Calculated properties

1. SbSiTe3 (R-3), start: r²SCAN: GW (G0W0@r2SCAN) theoretical band gap 0.8 eV [measured: band gap = 0.6 eV (powder, optical absorption edge)]
2. FeCo5 (P-3m1): revTPSS density 9.02 g/cm³, states at Fermi level 1.07 per eV per atom
3. hexagonal GeSb4Te7, hydrogen at an interstitial site (H_{i}): r2SCAN+rVV10, against HSE06's band edges defect's deepest level, from the nearer band edge 0.22 eV, defect's donor level, below the conduction-band bottom 0.22 eV, defect's acceptor level, above the valence-band top 0.29 eV, formation energy of interstitial H⁺ at the valence-band top 1.53 eV
4. BiTbCaSrO6 (P2_1): hybrid DFT (HSE06) (remark: 4f levels left out) theoretical band gap 3.8 eV
5. Be15CuO16 (Cm): DFT (r2SCAN) (remark: the magnetic order is undecided) largest atomic moment 0.68 μB, magnetisation 0.05 T, lead of parallel spins over the best other order 0.0 meV per magnetic atom
6. CsNbN2 (Fd-3m), (111) surface: r2SCAN+rVV10 ionization potential 2.8 eV
7. W2HfO8 (1 0 0) (P2_13): DFT (r2SCAN) ionization potential 8.6 eV
8. ZnSiBiSb (0001) (R3m): DFT-PBEsol surface energy 0.3 J/m2